## HgSiSb₂ (P4/mmm)
PBEsol results
formation energy: 0.25 eV/atom

## CuPt-ordered GaP₀.₅As₀.₅, uniaxially strained by +1.5% along [112̄0], zero transverse strain
MACE-MPA-0+D3(BJ) (machine-learned potential) results
energy relative to the unstrained cell: 2.109 meV/atom
uniaxial stress, positive in tension: 2.069 GPa

## ordered SnS₀.₅Se₀.₅ (P4/mmm), fixed Cd₂SSe cell
PBEsol results
remark: without LO-TO splitting
highest zone-center phonon frequency: 190 cm-1

## Ga₅N₂P₂As (Cm)
MACE-MPA-0 (machine-learned potential) results
lowest optical phonon at the zone centre (negative if imaginary): 68.15 cm⁻¹

## FeCl2 (C2/m), +3% biaxial strain in the (001) plane
LDA results
remark: not the ground state
net magnetic moment: 0.00 μB/atom
experiment: unstrained FeCl2 (R-3m): saturation moment per atom = 1.467 μB (single crystal, in a saturating field, 4.2 K, saturation magnetisation above the metamagnetic transition)

## aluminum antimonide (AlSb)
PBE results
formation energy: -0.17 eV/atom
experiment: formation enthalpy = -50.2 kJ/mol

## Cr₂PBr₂I (Pmm2), [100]–[001] shear strain: +4.5%
LDA results
net magnetic moment: 1.00 μB/atom

## rock-salt GaN (Fm-3m)
PBEsol results
static dielectric constant: 56.5
experiment: GaN (P63mc): static permittivity = 8.9 (300 K)

## PtPdSe₂S₂, isolated sheet
GLLB-SC results
mean electron effective mass: 0.61 m_e

## GaAlNSb (Pmm2)
AM05 results
volume: 18.4 Å³/atom

## half-Heusler titanium cobalt antimonide, (111) plane strained biaxially by +2.4%, remaining dimensions unchanged
PBE results
static dielectric constant: 34.1

## Rb₂Ag₂SiGeO₆ (C2)
PBE+D3(BJ) results
mean electron effective mass: 0.41 m_e